spinel MgRh₂O₄, +2% biaxial strain in the (111) plane by DFT-PBEsol → lattice parameter a 8.579 angstrom, ρ_calc 6.195 g/cm^3, mean nearest-neighbour (NN) spacing 2.030 angstrom, minimum distance from Mg to its nearest neighbors 2.003 angstrom, first-shell Mg bond distance (max.) 2.034 angstrom, out-of-plane strain ε_⊥ for the (111) orientation -2.126 % [measured: unstrained MgRh2O4 (Fd-3m): a = 8.53 Å (powder)]
Mg₂Cd₂ZnHgTe₆ (space group P1), C2 order with 50% unlike pairs by DFT-r2SCAN → lattice parameter a 6.459 angstrom, unit cell dimension b 6.461 angstrom, length of lattice vector c 10.18 angstrom, ρ_calc 5.378 g/cm^3, mean nearest-neighbour (NN) spacing 2.750 angstrom
Al2SbAs (space group P-4m2) by DFT (LDA) → volume per atom 26 Å³ per atom
CaCuOS (space group Pmmm), at 20 GPa by MACE-MPA-0 (machine-learned potential) → volume per atom 14 Å³ per atom
zinc-blende cadmium sulfide (space group F-43m) by DFT-r2SCAN (remark: without LO-TO splitting) → highest phonon wavenumber at q = 0 (without LO–TO splitting) 229 1/cm [measured: CdS (F-43m): highest zone-centre phonon = 246 cm⁻¹ (film, 4.1 nm, 100 K, in situ resonant Raman)]
RbAlH4 (space group I-4m2) by r2SCAN+D3(BJ) (remark: doubtful: it includes the strain energy of another functional's geometry) → formation energy from the elements -0.2 eV per atom
AuBiIn (space group F-43m) by PET-OMAD-S (machine-learned potential) → G_VRH 2.53 GPa, aggregate Young's modulus Y (VRH) 7.51 GPa, C11 80.03 GPa, C12 63.54 GPa, C44 0.82 GPa, Poisson's ratio from the Hill-averaged bulk and shear moduli 0.482
PrAu₂Al₂ (space group P4/nmm), -1.5% biaxial strain in the (110) plane by DFT-PBEsol → magnetization M 0.5 μB per atom
Ag₃Cu₃Sn₂ (space group Pm) by PET-OMAD-S (machine-learned potential) (remark: without LO-TO splitting) → highest phonon wavenumber at q = 0 (without LO–TO splitting) 191 1/cm
BiAlO₃ (space group R3m), +1% biaxial strain in the (0001) plane by PET-OMat-S (machine-learned potential) → volume per atom 12 Å³ per atom
TiSi5N8 (space group I-4), at 3 GPa by DFT (LDA) → volume strain ε_V -1.172 %
silica (space group I4/mmm) by DFT-r2SCAN → lattice parameter a 8.941 angstrom, length of lattice vector c 5.233 angstrom, ρ_calc 1.908 g/cm^3, mean nearest-neighbour (NN) spacing 1.603 angstrom, minimum distance from O to its nearest neighbors 1.601 angstrom, first-shell O bond distance (max.) 1.608 angstrom [measured: SiO2 (tridymite, orthorhombic): density = 2.27 g/cm³]